DFT results

formula & space group & system & theory & result & lab value \\
\hline
Si2GeN4 & P21/m & - & DFT (PBE) & unit-cell parameter a 7.793 Å; b lattice parameter 2.985 Å; c 7.824 Å; crystal density 3.881 g/cm³; mean nearest-neighbour distance 1.758 Å; cell angle beta (conventional cell) 119.7 degrees & - \\
BiAlO$_3$ & #160 & (0001) in-plane biaxial strain of +1.2% & DFT (r2SCAN) & unit-cell parameter a 5.434 Å; c 6.699 Å; crystal density 8.258 g/cm³; mean nearest-neighbour distance 1.948 Å; relative change in the (0001) interplanar spacing -0.272 % & unstrained BiAlO3 (perovskite, R3c): density 8.201 g/cm³ (from unit-cell volume) \\
ZrAgGe & #139 & -0.5% uniaxial deformation along [110] & DFT (PBEsol) & unit-cell parameter a 3.866 Å; c 14.32 Å; crystal density 8.430 g/cm³; mean nearest-neighbour distance 2.717 Å; smallest first-neighbour distance of germanium 2.712 Å; longest Ge bond length in the first coordination shell 2.786 Å & - \\
Ag$_5$CuSn$_6$ & #164 & - & DFT (LDA) & unit-cell parameter a 4.243 Å; c 16.10 Å; crystal density 8.697 g/cm³; mean nearest-neighbour distance 2.712 Å; smallest first-neighbour distance of tin 2.702 Å; longest Sn bond length in the first coordination shell 2.835 Å & - \\
Zn$_3$P$_2$O$_8$ & #15 & - & DFT (PBE) & unit-cell parameter a 8.347 Å; b lattice parameter 5.663 Å; c 15.62 Å; crystal density 3.586 g/cm³; mean nearest-neighbour distance 1.636 Å; cell angle beta (conventional cell) 104.4 degrees & a = 8.14, b = 5.63, c = 15.04 Å (on the paper's own axes), density 3.83 g/cm³ (monoclinic) \\
V$_4$Al$_6$O$_{15}$ & #1 & - & PBE+U & unit-cell parameter a 7.479 Å; b lattice parameter 7.663 Å; c 7.665 Å & - \\
hexagonal Ni2In & P63/mmc & - & DFT (PBE) & unit-cell parameter a 4.322 Å; c 5.262 Å; crystal density 9.060 g/cm³; mean nearest-neighbour distance 2.540 Å & a = 4.17, c = 5.12 Å (β, NiAs type) \\
dyscrasite (Ag$_3$Sb) & #25 & - & DFT (r2SCAN) & unit-cell parameter a 3.242 Å; b lattice parameter 4.709 Å; c 5.162 Å; crystal density 9.385 g/cm³; mean nearest-neighbour distance 2.919 Å; smallest first-neighbour distance of silver 2.896 Å & a = 3.008, b = 4.828, c = 5.214 Å (diffraction, on the paper's own axes), density 9.75 g/cm³ (dyscrasite, X-ray density from cell) \\
GaAlN2 & P3m1 & P3m1 order with 50% unlike pairs & DFT (PBE) & unit-cell parameter a 3.171 Å; c 15.43 Å; crystal density 4.624 g/cm³; mean nearest-neighbour distance 1.922 Å & - \\
Mo$_3$Ru$_5$ & #25 & - & DFT (r2SCAN) & unit-cell parameter a 2.765 Å; b lattice parameter 8.754 Å; c 4.734 Å; crystal density 11.49 g/cm³; mean nearest-neighbour distance 2.679 Å; smallest first-neighbour distance of molybdenum 2.672 Å & - \\
Ga$_3$AlAs$_4$ & #156 & P = 4 GPa & DFT (PBE) & unit-cell parameter a 3.987 Å; c 13.13 Å; crystal density 4.922 g/cm³; mean nearest-neighbour distance 2.446 Å; smallest first-neighbour distance of aluminum 2.438 Å; longest Al bond length in the first coordination shell 2.448 Å & - \\
TaTi$_3$Si$_2$Ge$_2$ & #47 & +4.5% uniaxial deformation along [010] & DFT (r2SCAN) & unit-cell parameter a 3.639 Å; b lattice parameter 4.771 Å; c 7.366 Å; crystal density 6.830 g/cm³; mean nearest-neighbour distance 2.581 Å; smallest first-neighbour distance of tantalum 2.617 Å & - \\
Nb$_3$Ru$_6$Co$_2$Ni & #25 & - & DFT (PBE) & unit-cell parameter a 3.825 Å; b lattice parameter 3.845 Å; c 11.34 Å; crystal density 10.57 g/cm³; mean nearest-neighbour distance 2.667 Å; smallest first-neighbour distance of ruthenium 2.632 Å & - \\
Ni$_2$Ga$_3$ & #164 & - & DFT (PBE) & unit-cell parameter a 4.076 Å; c 4.920 Å; crystal density 7.660 g/cm³; mean nearest-neighbour distance 2.452 Å & a = 4.054, c = 4.882 Å (β', trigonal or hexagonal) \\
sodium indate (NaInO$_2$) & #166 & (0001) in-plane biaxial strain of +0.8% & DFT (PBE) & unit-cell parameter a 3.312 Å; c 16.53 Å; crystal density 5.386 g/cm³; mean nearest-neighbour distance 2.303 Å; smallest first-neighbour distance of oxygen 2.244 Å; longest O bond length in the first coordination shell 2.481 Å & unstrained NaInO2 (CsCl2I type, R-3m): a = 3.235, c = 16.35 Å \\
ScAlN$_2$ & #33 & - & DFT (PBEsol) & unit-cell parameter a 5.804 Å; b lattice parameter 6.849 Å; crystal density 3.487 g/cm³; mean nearest-neighbour distance 1.931 Å; smallest first-neighbour distance of nitrogen 1.875 Å; longest N bond length in the first coordination shell 2.160 Å & - \\